{"compound": "NiCuC4N4", "system": "C_N^{0} in a sheet, supercell of 20 atoms", "method": "N12-SX", "remark": "doubtful", "calculated width of the largest electronic gap close to E_F [eV]": 1.659}
{"compound": "rhombohedral lanthanum gallium oxide", "space_group": "R-3c", "method": "DD-RSH-CAM", "calculated width of the largest electronic gap close to E_F [eV]": 6.793, "calculated E_LUMO − E_HOMO [eV]": 6.793, "experiment": "LaGaO3 (Pnma): band gap 4.4 eV"}
{"compound": "Cd5ZnSe6", "space_group": "P1", "system": "Au substituting for Cd (site 1 of 5), 1 in 10", "method": "r2SCAN meta-GGA", "calculated width of the largest electronic gap close to E_F [eV]": 0.715, "calculated E_LUMO − E_HOMO [eV]": 0.000}
{"compound": "MgB2F8", "space_group": "C2/m", "method": "PBEsol+D3(BJ)", "calculated width of the largest electronic gap close to E_F [eV]": 8.354, "calculated E_LUMO − E_HOMO [eV]": 8.354}